DFT results

HgEu3STe3 [R3m, no. 160] by CHGNet 0.3.0 (machine-learned potential) → atomic volume 31 Å3/atom
rhombohedral S [R-3, no. 148], at 1.5 GPa by rev-vdW-DF2 → theoretical bandgap energy 1.7 eV [experiment: S (orthorhombic, Fddd) at ambient pressure: band gap 2.6 eV]
In2CaSb [P4/mmm, no. 123] by rev-vdW-DF2 → DOS within ~0.2 eV of E_F 0.426 states/eV per atom
SbBPAs [R3m, no. 160] by DFT (r2SCAN) → DOS within ~0.2 eV of E_F 0.217 states/eV per atom, Fermi velocity averaged over the Fermi surface 13.43 10⁵ m/s
Hf2MoTiO8 [C222] by optPBE-vdW → atomic volume 13 Å3/atom
TiSiSe [P4/nmm, no. 129] by PET-OMAD-S (machine-learned potential) (remark: without LO-TO splitting) → highest Γ-point phonon frequency 404 1/cm
AlV2TaNb2 [C2/m, no. 12], under +1.5% shear between [001] and [010] by DFT (r2SCAN) → mean NN distance 2.655 Å, d_min(Ta–first shell) 2.526 Å, maximum distance from Ta to its first-shell neighbors 3.079 Å
Rb2N2F [C2/m, no. 12] by DFT (PBEsol) → atomic volume 21 Å3/atom
Sn2N2Se [P6_3/mmc, no. 194] by SevenNet-l3i5 (machine-learned potential) → E_form 0.2 eV per atom
Cd2SeTe [P-4m2] by DFT-LDA → reciprocal of the direction-averaged inverse hole effective mass 0.097 mₑ
NiCo3Ta2Si6 [R3m, no. 160], at 3 GPa by DFT (PBEsol) → DOS within ~0.4 eV of E_F 0.359 states/eV per atom
ordered AlP0.2As0.8 [Imm2, no. 44], in the unit cell of Ga5PAs4 by HSE03 → theoretical bandgap energy 1.9 eV
beta-CuCNS [R3m] by M11-L → electron effective mass 0.55 mₑ
In2Sc3YN6 [Amm2, no. 38], (001) in-plane biaxial strain of -1.2% by DFT (PBEsol) → atomic volume 12 Å3/atom
Zr3Zn2O8 [C2/m, no. 12] by hybrid DFT (HSE06) → theoretical minimum vertical band gap 5.165 eV
VNi2AgS4 [P-42m, no. 111], (001) in-plane biaxial strain of -1% by DFT (PBEsol) → mean biaxial stress (tension positive) -1.058 GPa
TlCuPtSc [F-43m, no. 216] by PET-OMat-S (machine-learned potential) → atomic volume 18 Å3/atom
Ir7RhNi2 [P3m1] by MACE-MPA-0 (machine-learned potential) → atomic volume 14 Å3/atom
CV2 [P-3m1], -2% biaxial strain in the (11-20) plane by DFT-LDA → theoretical bandgap energy 0.0 eV [experiment: unstrained VC0.5 (alloy, orthorhombic, Pbcn): band gap 0 eV (a metal, no gap)]
CdAu2GeS3Se [Cm, no. 8] by PET-OMat-S (machine-learned potential) (remark: doubtful: the cell is unstable against strain in DFT) → incompressibility 23 GPa
MnC18N5H16O4 [P-1, no. 2], +4.5% uniaxial deformation along [001] by rVV10 (remark: doubtful) → reciprocal of the direction-averaged inverse hole effective mass 1.376 mₑ
IrMnZrGe [F-43m, no. 216] by DFT (r2SCAN) → E_form -0.4 eV per atom
cristobalite-type GeO2 [P4_12_12, no. 92] by SCAN → atomic volume 15 Å3/atom [experiment: GeO2 (P42/mnm): volume 9.21 Å³/atom (diffraction)]
Xe [P6_3/mmc, no. 194], at 1.5 GPa by r²SCAN+D3(BJ) → electron effective mass 0.34 mₑ
InRh2Mn [P4/mmm, no. 123], (001) in-plane biaxial strain of -2% by AM05 → DOS within ~0.2 eV of E_F 0.655 states/eV per atom, Fermi velocity averaged over the Fermi surface 2.558 10⁵ m/s, spin polarization near the Fermi level 70.89 %, maximum spin magnetic moment on a single atom 3.566 Bohr magnetons
Cd4Au [I4/mmm, no. 139] by HSE12s (remark: doubtful: it relaxed to a cell whose proportions differ from the given one's by over 8%) → theoretical bandgap energy 0.0 eV
InBi3S6 [Cmc2_1, no. 36] by HSEsol → theoretical minimum vertical band gap 2.208 eV
ordered SrCuSi0.5Ge2.5 [Amm2, no. 38] by DFT (r2SCAN) → atomic volume 20 Å3/atom
Sb2InSn [Cmmm, no. 65] by hybrid DFT (HSE06) → E_form 0.0 eV per atom
CsSnH [P21/m] by hybrid DFT (HSE06) → theoretical minimum vertical band gap 1.300 eV
Mo2TaS3Se3 [Cm, no. 8], (001) in-plane biaxial strain of +1.5% by DFT-LDA → theoretical bandgap energy 0.0 eV
In2S3 [R-3c, no. 167], +0.5% uniaxial deformation along [11-20] by hybrid DFT (HSE06) → atomic volume 22 Å3/atom [experiment: unstrained In2S3 (R-3c): volume 21.83 Å³/atom (diffraction)]